SrCaTi2O6 (P4/mmm) by PBEsol => volume 11.6 Å³/atom
wurtzite cadmium(II) telluride, -1% axial strain in the [0001] direction by MACE-MPA-0+D3(BJ) (machine-learned potential) => volume 35.0 Å³/atom; vs expt.: unstrained CdTe (F-43m): volume = 34.01 Å³/atom (diffraction)
monoclinic ordered Hf0.25Ti0.75O2 (C2/m), +1.5% isotropic strain within the (100) plane by PBEsol => volume 10.9 Å³/atom
orthorhombic Ru2CuNi (Pmmm), -1.5% isotropic strain within the (001) plane by PET-OMat-S (machine-learned potential) => volume 12.6 Å³/atom
Bi2Al4O9 (Pbam), +2% biaxial strain in the (001) plane by PBEsol => volume 12.3 Å³/atom; vs expt.: unstrained Bi2Al4O9 (Pbam): volume = 11.87 Å³/atom (diffraction)
trigonal Y3ScO6 (P3m1) by SevenNet-0 (machine-learned potential) => volume 13.3 Å³/atom
monoclinic Ni3Cu3Sn2 (Pm) by PET-MAD-S 1.6 (machine-learned potential) => volume 13.1 Å³/atom
monoclinic silver orthovanadate, +1.5% isotropic strain within the (001) plane by PET-MAD-S 1.6 (machine-learned potential) => volume 14.7 Å³/atom; vs expt.: unstrained Ag3VO4 (C2/c): volume = 14.58 Å³/atom (100 K, diffraction)
PbGe9 (Imm2) by GFN1-xTB (tight binding) => volume 25.7 Å³/atom
Rb4VS4 (P-43m), +1% biaxial strain in the (110) plane by MACE-MPA-0 (machine-learned potential) => volume 32.9 Å³/atom
Ti2TaVSi4 (Pmmm), +1.2% uniaxial strain along [100] by PBEsol => volume 14.1 Å³/atom
orthorhombic BaCa2Sb2 (Cmc2_1) by PBE+D3 => volume 36.4 Å³/atom
tetragonal PtCd2Zn (P4/mmm), +2% axial strain in the [001] direction by optB88-vdW => volume 18.7 Å³/atom
CoNiGeSi (Pmc21) by LDA => volume 12.0 Å³/atom
orthorhombic InGa2AlSb4 (Pmm2) by PET-OMAD-S (machine-learned potential) => volume 30.1 Å³/atom
trigonal CSi5 (P3m1) by PET-OMat-S (machine-learned potential) => volume 16.9 Å³/atom
Cu3VO4 (I-42m), +2% uniaxial strain along [100] by PBE => volume 11.9 Å³/atom
tetragonal LuCu4Al8 (I4/mmm) by r²SCAN => volume 14.8 Å³/atom
orthorhombic MoSeO4 (Cmmm) by PBEsol (remark: not the ground state) => volume 11.5 Å³/atom
hexagonal Cd3Al2Sn3C2 (P-6m2), under 3 GPa pressure by PET-OMat-S (machine-learned potential) => volume 21.1 Å³/atom
K4ZnCSe (R3m), -1% biaxial strain in the (0001) plane by PBE => volume 31.6 Å³/atom
Sc5AlN6 (C2/m), +0.75% uniaxial strain along [100] by r²SCAN => volume 11.0 Å³/atom
Cd2STe (R3m) by PBE => volume 31.4 Å³/atom
monoclinic Au5Cu3Sn8 (C2/m), -1.5% isotropic strain within the (001) plane by r²SCAN => volume 21.0 Å³/atom